First-principles data

LDA gives Sc4InN5 in C2/m a calculated band gap of 0.6 eV.

HSE06 predicts that a 2D form of SbAlSe₂Te (lattice parameters set to SbScSe₂Te values) has a calculated band gap of 1.2 eV.

PW91 predicts that SnZnTe₂ in R3̄m, rhombohedral (P = 4 GPa) has a calculated band gap of 0.0 eV.

HSE06@PBE gives In₂GaAlN₄ in Cm, monoclinic a calculated band gap of 1.8 eV.

PBEsol predicts that spinel lithium zinc niobate has a calculated band gap of 2.9 eV.

HSE06 gives Pd3PtSe4S4 in P-1 (+3% biaxial strain in the (001) plane, other dimensions held) (remark: doubtful: the step to a band edge, which was taken from another method's bands, may not hold here) a calculated band gap of 0.3 eV.

HSEsol predicts that HfZrSe4 in I-4m2 (+3% uniaxial strain along [001], other dimensions held) (remark: doubtful: the step to a band edge, which was taken from another method's bands, may not hold here) has a calculated band gap of 0.5 eV.

r2SCAN gives silver selenide in I4/mmm, tetragonal (+1% equibiaxial strain in (001)) a calculated band gap of 0.0 eV. Experimentally, unstrained Ag2Se (β, orthorhombic, P212121) has a band gap of 0.15 eV (bulk).

PBE predicts that HgZn3S4 in Cm has a calculated band gap of 1.1 eV.

LDA gives Au7Cu in C2/m a calculated band gap of 0.0 eV.

HSE06@PBE predicts that Na3AsS4 in P-421c (+2.4% biaxial strain in the (100) plane) has a calculated band gap of 2.6 eV.

rSCAN gives Sr₃Sc₃In₂C₂ in P4̄m2, tetragonal a calculated band gap of 0.0 eV.

PBEsol0 predicts that wurtzite gallium arsenide in P6₃mc, hexagonal (+1.2% equibiaxial strain in (0001)) has a calculated band gap of 1.5 eV. As measured, unstrained GaAs (zincblende, F-43m) has a band gap of 1.42 eV (298 K).

GW (G0W0@PBE) gives MoSSe in P3̄m1, trigonal (-4.5% equibiaxial strain in (0001)) (remark: doubtful) a calculated band gap of 1.2 eV. As measured, MoSSe (P3m1) has an optical gap of 1.78 eV (film, 1 layer, 0 K, photoluminescence of the neutral exciton).

GW (G0W0@PBE) gives Li₂GeTeO₆ in R3, rhombohedral a calculated band gap of 3.4 eV. Experiment gives it a band gap of 4.65 eV (powder, diffuse reflectance).

r2SCAN gives ordered Sn₀.₅Ge₀.₁₂₅Si₀.₃₇₅ in R3m, rhombohedral (-1% equibiaxial strain in (0001)) a calculated band gap of 0.0 eV.

PBE predicts that marcasite iron(II) disulfide in Pnnm, orthorhombic ([001] axis strained uniaxially by +0.8%) has a calculated band gap of 0.9 eV.

GW (G0W0@PBE) gives hawleyite (cadmium sulphide) (+0.75% equibiaxial strain in (111)) a calculated band gap of 1.9 eV. Experiment gives unstrained CdS (sphalerite, F-43m) a band gap of 2.42 eV (298 K).

GW (G0W0@PBE) predicts that PbZnNCl in P3m1, trigonal (+3% equibiaxial strain in (0001)) has a calculated band gap of 2.3 eV.

HSE06 gives cesium manganese chloride in R3̄m, rhombohedral (remark: not the ground state) a calculated band gap of 4.1 eV.

r2SCAN gives BaCaCd₂O₄ in P4/mmm, tetragonal a calculated band gap of 0.0 eV.

HSE06 gives TiBiI in P3m1, trigonal (P = 1 GPa) a calculated band gap of 0.0 eV.

PBEsol gives PdCoNi₆ in P4/mmm, tetragonal a calculated band gap of 0.0 eV.

PBE predicts that Ta4NiAl11 in C222 (+2% biaxial strain in the (001) plane) has a calculated band gap of 0.0 eV.